HSEsol predicts that the neutral point defect V_{Al} (12-fold site) in TiPtAl₅ (P4/mmm) (28-atom cell) has a DOS within ~0.4 eV of E_F of 0.317 states/eV per atom.
DFT-r2SCAN predicts that Lu substituting for Y (5-fold site) in Y5Ir3 (Cc) (1 in 20) has a DOS within ~0.4 eV of E_F of 0.659 states/eV per atom.
DFT-PBEsol gives the neutral point defect Zn_{Al} in BaPdZnAl (R3m) (32-atom cell) a DOS within ~0.4 eV of E_F of 0.702 states/eV per atom.
HISS gives the point defect C_{N} (site 2 of 3) in Nb₂MoN₃ (P6̄m2) (1 in 24) (remark: doubtful: the cell isn't fully relaxed) a DOS within ~0.4 eV of E_F of 0.282 states/eV per atom.
r2SCAN+SOC gives LaPt₄CuGa₂ (R3̄m) a DOS within ~0.4 eV of E_F of 0.402 states/eV per atom.
DFT-PBEsol predicts that the point defect C_{N} (next to 3 V and 3 Zr) in Zr₂Ti₂VN₅ (R3m) (1 in 20) has a DOS within ~0.4 eV of E_F of 0.425 states/eV per atom.
vdW-DF2 predicts that IrSn₄ (C2/m) has a DOS within ~0.4 eV of E_F of 0.392 states/eV per atom.
HSE12s gives TaMo₃Se₇Te (Cm) a DOS within ~0.4 eV of E_F of 0.282 states/eV per atom.
DFT-HSE06 gives B20 PdGa a DOS within ~0.4 eV of E_F of 0.242 states/eV per atom.
TM predicts that the neutral point defect Nᵢ in Ru₅CoAl₆ (P4/mmm) (24-atom cell) has a DOS within ~0.4 eV of E_F of 0.584 states/eV per atom.
DFT-r2SCAN gives TaNbAsP (Cm) a DOS within ~0.4 eV of E_F of 0.200 states/eV per atom and an energy of mixing ΔE_mix (reference states: Nb₂AsP and Ta₂AsP, both in space group Cm) of -1.085 meV/atom.
r2SCAN+rVV10 gives CaNi₄Au₈ (C2/m) a DOS within ~0.4 eV of E_F of 0.735 states/eV per atom.
DFT (LDA) gives the point defect Bi_{Si} (site 1 of 7) in ordered Sn₀.₃Si₀.₇ (Imm2) (1 in 21) a DOS within ~0.4 eV of E_F of 0.171 states/eV per atom.
SG4 predicts that a neutral Al-on-Pt antisite in PtNi3Al4 (I4/mmm) (32-atom cell) has a DOS within ~0.4 eV of E_F of 0.372 states/eV per atom.
vdW-DF-cx predicts that a neutral Zr-on-Sc antisite (site 3 of 4) in Sc9ZrAl2 (P4/mmm) (24-atom cell) has a DOS within ~0.4 eV of E_F of 1.312 states/eV per atom.
DFT-HSE06 predicts that Ta substituting for W (next to 2 Ge and 8 Si) in WMoGeSi3 (P4/mmm) (1 in 8) has a DOS within ~0.4 eV of E_F of 0.121 states/eV per atom.
DFT (LDA) gives cattierite (CoS₂) a DOS within ~0.4 eV of E_F of 0.495 states/eV per atom, a spin polarisation in the vicinity of the Fermi level of 40.92 % and a largest on-site spin moment of 0.897 Bohr magnetons. As measured, it has an ordered moment of 0.9 μB (pyrite, for Co, 2 K).
HSEsol gives a neutral Si vacancy (6-fold site) in Y2Au2Si3 (P21/m) (28-atom cell) a DOS within ~0.4 eV of E_F of 0.248 states/eV per atom.
DFT-r2SCAN predicts that the point defect Lu_{W} (12-fold site) in W (Pm3̄n) (1 in 32) has a DOS within ~0.4 eV of E_F of 0.495 states/eV per atom.
DFT-HSE06 predicts that the neutral point defect V_{Sr} in SrFe₂PAs (I4mm) (25-atom cell) has a DOS within ~0.4 eV of E_F of 0.462 states/eV per atom.
DFT (LDA) gives the point defect Ag_{Ru} in MgRuIn₂ (Cmcm) (1 in 6) a DOS within ~0.4 eV of E_F of 0.482 states/eV per atom.
GAM predicts that a neutral In interstitial in Mg9In2Sn (P4/mmm) (24-atom cell) has a DOS within ~0.4 eV of E_F of 0.409 states/eV per atom.
r2SCAN+SOC gives the point defect Ru_{Os} in OsSi (Pm3̄m) (1 in 16) a DOS within ~0.4 eV of E_F of 0.125 states/eV per atom.
DFT-r2SCAN predicts that Ti6CrIr5 (Cmmm) has a DOS within ~0.4 eV of E_F of 0.760 states/eV per atom.
DFT-r2SCAN gives the neutral point defect Cd_{Te} (next to 4 Cd and 2 Mg) in ordered Mg₀.₅Cd₀.₅Te (C2/m) (48-atom cell) a DOS within ~0.4 eV of E_F of 0.103 states/eV per atom.
DFT-HSE06 predicts that a sheet of AgP2F12 (remark: doubtful: the average over energy may be far from the value at the Fermi level itself, and can even change the other way) has a DOS within ~0.4 eV of E_F of 0.175 states/eV per atom.
DFT-r2SCAN predicts that a neutral In-on-Er antisite in ErPd2In (Fm-3m, cubic) (32-site supercell) (remark: doubtful) has a DOS within ~0.4 eV of E_F of 1.163 states/eV per atom.
r2SCAN+SOC predicts that the neutral point defect Hfᵢ in Hf₂Zr₂TaSe₁₀ (P3̄m1) (45-atom cell) has a DOS within ~0.4 eV of E_F of 0.334 states/eV per atom.
r2SCAN+SOC gives Zr₂GaN (P6₃/mmc) a DOS within ~0.4 eV of E_F of 0.346 states/eV per atom.
SCAN+rVV10 predicts that the neutral point defect V_{Pd} (site 3 of 4) in MgHf₂Pd₉ (P4/mmm) (24-atom cell) has a DOS within ~0.4 eV of E_F of 0.485 states/eV per atom.
DFT-r2SCAN predicts that the point defect Na_{Al} in CuAl₂O₄ (I4₁/amd) (1 in 8) has a DOS within ~0.4 eV of E_F of 0.259 states/eV per atom, a spin polarisation in the vicinity of the Fermi level of -91.48 %, a net spin magnetisation per cell of 6 Bohr magnetons and a largest on-site spin moment of 0.812 Bohr magnetons.
DFT-PBEsol gives Ag substituting for Cu in Ca4Cu (Cc) (1 in 6) a DOS within ~0.4 eV of E_F of 0.960 states/eV per atom.